Q: What does PET-MAD-S 1.6 (machine-learned potential) give for SnHfO4 in F-43m, no. 216?
A: The atomic volume is 29.3 A^3/atom.

Q: What does PBE give for briartite (Cu2FeGeS4) (+0.8% uniaxial strain along [001]) (remark: not the ground state)?
A: The atomic volume is 18.8 A^3/atom.
Experiment gives unstrained Cu2FeGeS4 (I-42m) a volume of 18.63 Å³/atom (diffraction).